Crystal & Space group & System & Functional & Remark & Result & experiment \\
\hline
Ag2CuAsS4 & I-4 & - & the study of doping limits (r²SCAN+rVV10, against HSE06's band edges) & - & E$_C$ − E$_F$ at the n-type doping limit 0.63 eV; p-type doping limit above the VBM -0.17 eV & - \\
GaAlP2 & R3m & - & DD-r²SCANH with spin-orbit coupling & - & bandgap difference (lowest direct − fundamental, DD-r2SCANH) 0.52 eV & - \\
CaSi(BO$_3$)$_2$ & #148 & - & a hybrid's calculation of manganese's light (HSE06 ΔSCF on r²SCAN+U's structure, scaled to measurement) & - & emission energy E$_{em}$ of Mn²⁺ 2.389 eV & - \\
lead dithiocyanate (Pb(SCN)2) & C2/c & - & r²SCAN+rVV10 & - & crystal density 4.18 g/cm3; E$_{compound}$ − E$_{competing}$ phases 248 meV/atom; cohesive energy 4.84 eV per atom & density = 3.82 g/cm³ (given as specific gravity) \\
Sr$_3$Rh$_2$Sn$_7$ & #65 & (111) surface & r²SCAN & - & surface formation energy 0.72 J m-2 & - \\
Mg2Pd5Cu & Pbam & - & r²SCAN & - & modulus of rigidity (G) 38 GPa; Young's modulus 104 GPa & - \\
ScSi (scandium monosilicide) & #62 & (010) surface & r²SCAN & - & workfunction 3.83 eV & - \\
Tb$_2$Ir$_2$Sn & #15 & neutral Tb monovacancy & r²SCAN & 4f moments left out & vacancy-induced Δμ$_{tot}$ 0.00 Bohr magnetons & - \\
chalcopyrite copper aluminum selenide & - & - & r²SCAN+rVV10 & - & magnetization M 0.00 μB/atom & - \\
CrB-type CaSi & Cmcm & (010) surface & r²SCAN & on (010), N next to Ca, H to Ca and Si & r2SCAN NH$_3$* dissociation barrier 0.80 eV; ΔE‡_diss from NH$_3$(g) (r²SCAN) 0.11 eV; r²SCAN co-adsorption energy of adjacent NH$_3$ fragments -0.57 eV; TS energy for NH$_3$ bond scission calculated with the r2SCAN meta-GGA 0.106 eV & - \\
LaIn3S6 & P21/m & - & HSE & - & theoretical direct gap E$_g$^dir 2.02 eV; theoretical electronic band gap E$_g$ with SOC included 1.97 eV; crystal density 4.99 g/cm3; E$_{compound}$ − E$_{competing}$ phases 44 meV/atom & LaIn3S6 (orthorhombic, Pbam): density = 4.1 g/cm³ (directly measured density) \\
PtCu$_5$Al$_2$ & #115 & neutral Al monovacancy & r²SCAN with the RPA's correction & - & RPA-corrected aluminum vacancy formation energy 2.18 eV & - \\
CuSb & #194 & (10$\bar{1}$0) surface & r²SCAN & - & energy of hydrogen adsorption with the regularized-restored SCAN (r²SCAN) functional 0.489 eV & - \\
LuIn7Se20 & Cm & - & HSE & - & theoretical electronic band gap E$_g$ with SOC included 1.45 eV & - \\
Ir2MnGa & Fm-3m & - & r²SCAN, from the Fermi surface & - & direction-averaged plasma frequency 4.51 eV & - \\
Ti3Ge & P42/n & - & r²SCAN & - & crystal density 5.33 g/cm3; E$_{compound}$ − E$_{competing}$ phases 6 meV/atom; cohesive energy 4.98 eV per atom; density of states at the Fermi level 0.62 per eV per atom & - \\